Compound & Symmetry & System & Theory & Remark & Result & lab value \\
\hline
lithium aluminium oxide (LiAlO₂) & P4₁2₁2 & (001) in-plane biaxial strain of +1.6%, no out-of-plane cell relaxation & DFT-r2SCAN & - & average electron effective mass 0.48 m_e & - \\
ZrHfCN & P6̄m2 & - & DFT-PBE & - & a-axis length 3.223 Å; c lattice constant 11.04 Å; D_calc 9.891 g/cm3; mean nearest-neighbour (NN) spacing 2.289 Å; min. C–1NN distance 2.267 Å; largest C–ligand distance in the first coordination shell 2.342 Å & - \\
NiPt₂CoSi₄ & Pm & - & MACE-MPA-0 (machine-learned potential) & - & K_0 176 GPa & - \\
AlGaN₂ & P3m1 & - & SevenNet-l3i5 (machine-learned potential) & - & V/N 11 Å3/atom & - \\
CoAl₂Ru & Fm3̄m & pressure: 20 GPa & DFT-PBEsol & - & V/N 11 Å3/atom & - \\
Bi₃Ga₂In & I4̄m2 & (001) in-plane biaxial strain of +3%, no out-of-plane cell relaxation & DFT-PBE & - & mean nearest-neighbour (NN) spacing 2.890 Å; min. In–1NN distance 2.991 Å; largest In–ligand distance in the first coordination shell 2.991 Å & - \\
ZnPbO₂ & P4/nmm & (001)-plane biaxial strain: +1% & DFT-PBEsol & doubtful: the gap is so narrow that the bands may be inverted & harmonic mean of the directional hole effective masses 0.783 m_e & - \\
Ti6CN5 & P2/m & - & PET-MAD-S 1.6 (machine-learned potential) & - & lowest zone-center optical phonon frequency (negative if imaginary) 179.5 cm^-1 & - \\
GaAlAsBi & Pmm2 & - & PET-OMAD-S (machine-learned potential) & - & Hill-averaged shear modulus G_H 25.38 GPa; Young's modulus (Voigt–Reuss–Hill average) 65.33 GPa; Hill-averaged Poisson ratio 0.287; isotropic aggregate V_P 3.815 km s⁻¹; isotropic aggregate V_S 2.084 km s⁻¹; θ_D^el 230.5 K & - \\
Fe₂Cs₂As₂O₇ & Imm2 & - & PBE+U & - & net spin moment 0.0 μB per atom & - \\
TaInSr₂O₆ & C2/m & (100) in-plane biaxial strain of +3%, no out-of-plane cell relaxation & HSE06@PBE & - & calculated band-gap energy 5.1 eV & unstrained TaInSr2O6 (P21/c): band gap 3.84 eV (powder, diffuse reflectance) \\
zinc-blende GaSb & F-43m & - & PET-MAD-S 1.6 (machine-learned potential) & - & K_0 49 GPa & bulk modulus 56.43 GPa \\
tetragonal perovskite lead(II) titanate & - & (100)-plane biaxial strain: -1.5% & PBE0 & - & calculated min. direct gap 4.129 eV & - \\
cubic barium difluoride & Fm3̄m & +0.8% uniaxial deformation along [111] & PET-OMat-S (machine-learned potential) & - & E_strain 0.259 meV/atom; σ (uniaxial, tension positive) 0.498 GPa & - \\
Mg3Al2O6 & R3m & at 8 GPa & PBE+D3 & - & V/N 10 Å3/atom & - \\
GaCr₃O & Pm3̄m & pressure: 5 GPa & DFT-PBEsol & - & a-axis length 3.760 Å; D_calc 7.553 g/cm3; mean nearest-neighbour (NN) spacing 2.035 Å; min. O–1NN distance 1.880 Å; largest O–ligand distance in the first coordination shell 1.880 Å; volume change -1.942 % & - \\
Ni₃CoGe₄ & R3 & - & DFT-PBE & - & V/N 13 Å3/atom & - \\
GaIn₂P₃ & I4̄m2 & (110)-plane biaxial strain: -1% & HSE06@PBE & - & calculated band-gap energy 1.6 eV & - \\
zinc-blende indium monophosphide & - & +2.4% strain along the [001] axis, no transverse cell relaxation & PET-OMat-S+D3(BJ) (machine-learned potential) & - & E_strain 4.189 meV/atom; σ (uniaxial, tension positive) 2.136 GPa & - \\
Pb2BiNbO6 & Pmm2 & - & DFT-PBEsol & - & average electron effective mass 0.53 m_e & - \\
2H-CuInO2 & P63/mmc & +2% uniaxial strain along [0001] & mBJ & - & average electron effective mass 0.56 m_e & - \\
TiZrN₂ & P4/mmm & +3% strain along the [001] axis, no transverse cell relaxation & DFT-r2SCAN & - & density of states within about 0.2 eV of the Fermi energy 0.439 states/eV per atom; avg. Fermi velocity v_F 7.023 10⁵ m/s; E_strain 15.23 meV/atom; σ (uniaxial, tension positive) 14.29 GPa & - \\
Cd2ZnSe2Te & Immm & - & PET-OMat-S (machine-learned potential) & - & V/N 24 Å3/atom & - \\
MoSi₂C₃ & P3m1 & - & DFT-PBEsol & - & V/N 11 Å3/atom & - \\
L10 GaTi & P4/mmm & (001)-plane biaxial strain: +1.2% & DFT-r2SCAN & - & V/N 16 Å3/atom & - \\
CdMgS₂ & P3m1 & -0.5% uniaxial deformation along [11̄00] & DFT-PBE & - & V/N 25 Å3/atom & - \\
In2GaAl2P5 & R3m & -0.5% biaxial strain in the (10-10) plane & DFT-PBEsol & - & harmonic mean of the directional hole effective masses 0.246 m_e; E_strain 0.528 meV/atom; mean in-plane normal stress in the tension-positive convention -0.760 GPa & - \\
TaLaPb₂O₆ & Pmm2 & - & rVV10 & - & average electron effective mass 0.40 m_e & - \\
Re2Se3Te & P3m1 & - & PBE+D3(BJ) & doubtful & D_calc 9.950 g/cm3; c lattice constant 12.83 Å & - \\
Cs2PdBr4 & P4/mmm & - & PET-OMAD-S (machine-learned potential) & - & V/N 41 Å3/atom & - \\
Pb2WMoO8 & I-4 & - & DFT-PBE & - & V/N 16 Å3/atom & - \\
Zr₂SrBaO₆ & P4/mmm & (001)-plane biaxial strain: -0.75% & DFT-PBEsol & doubtful & harmonic mean of the directional hole effective masses 1.224 m_e & - \\